formula, symmetry, case, functional, remark, result, experimental value
monoclinic PrCuSe2, P21/c, -, HSE06 hybrid DFT, 4f levels left out, theoretical band-gap energy 1.60 eV, -
BeTe, F-43m, -, HSE06 hybrid DFT, -, theoretical direct band gap 4.49 eV, "smallest direct gap 4.1 eV (zinc blende, 300 K, optical reflection)"
Tl2Ru2O7, Fd-3m, (111) surface, r2SCAN meta-GGA, -, surface energy σ 1.01 J m⁻², -
rhombohedral KHf4S8, R-3m, -, r2SCAN+rVV10, -, ΔHf -1.83 eV atom⁻¹, -
Sn2O3, R-3, -, r2SCAN meta-GGA, -, optical dielectric constant calculated with r2SCAN 4.43, -
Cd4TeSe2S, I-42m, -, r2SCAN+rVV10, -, mean atomic volume 28.9 A^3/atom, -
triclinic Pb7Ni8AlI8O48, P1, -, HSE06 hybrid DFT, the magnetic order is undecided, magnetization M 0.10 Bohr magnetons per atom, -
trigonal Ba8Nb7O24, P-3m1, "neutral O vacancy, O-rich", r2SCAN meta-GGA, -, formation energy 5.71 eV, -
cubic Mg27PoSe26, Fm-3m, (210) facet, r2SCAN meta-GGA, perhaps lowered by a distortion, surface energy σ 0.54 J m⁻², -
orthorhombic Mn2CoB2, Cmmm, (111) facet, r2SCAN meta-GGA, -, workfunction 4.83 eV, -
cubic Fe9Co7, Pm-3m, "(110) facet, slab: large", RPBE, -, DFT-RPBE adsorption energy E_ads of O -0.585 eV, -
ScCoSn, Pnma, (101) surface, RPBE, "on (101), with the saddle 0.06 eV below the gas", dissociative adsorption barrier of gas-phase NH3 (RPBE) 0.00 eV, -
breathing pyrochlore CuInCr4S8, -, -, r2SCAN meta-GGA, -, theoretical band-gap energy 1.13 eV, -
triclinic Li12Fe4SbO3(HPO4)3(PO4)4(OH), P1, -, r2SCAN+U, -, theoretical E_gap with SO coupling 2.17 eV, -
tetragonal ScPdPt6, P4/mmm, (111) facet, r2SCAN meta-GGA, -, surface energy σ 1.89 J m⁻², -
orthorhombic TlAgS, Pnma, -, HSE06 hybrid DFT, -, theoretical band-gap energy 1.10 eV, -
chalcopyrite magnesium silicon phosphide, I-42d, (110) facet, r2SCAN meta-GGA, -, r2SCAN-calculated energy of nondissociative adsorption of H2 -0.14 eV, -
La2S3, Pnma, -, r2SCAN+rVV10, -, mean atomic volume 24.9 A^3/atom, volume 25.78 Å³/atom (diffraction)
tetragonal Mg2Cd3TeS4, I-4m2, -, r2SCAN meta-GGA, -, ρ 4.10 g/cm³; energy above the convex hull of competing phases 42 meV per atom; cohesive energy per atom 3.14 eV atom⁻¹, -
orthorhombic cadmium sulfate (CdSO4), Cmcm, -, r2SCAN meta-GGA, -, ΔHf -1.53 eV atom⁻¹, "CdSO4 (Pmn21): formation enthalpy -933.2 kJ/mol (powder, standard thermochemical table)"
La2ZnPtO6, P21/c, -, "r2SCAN+U, scaled to measurement", -, r²SCAN+U emission energy Eem of Mn²⁺ 1.68 eV, -
triclinic CuHg8Zn7O16, P-1, -, r2SCANh, -, ΔHf -0.90 eV atom⁻¹, -
ZnSnSbP, Cc, -, a search for surface states (r2SCAN), may differ on a face or cut of like energy; a learned potential puts a cut that couldn't be used 0.07 J/m² lower, theoretical energy depth to which empty surface states extend into the bandgap 0.15 eV; theoretical intrusion of filled surface bands into the bulk gap 0.00 eV; theoretical portion of the bandgap spanned by surface states 0.15 eV, -
cubic Be15MnS16, I-43m, -, r2SCAN meta-GGA, -, mean atomic volume 14.9 A^3/atom, -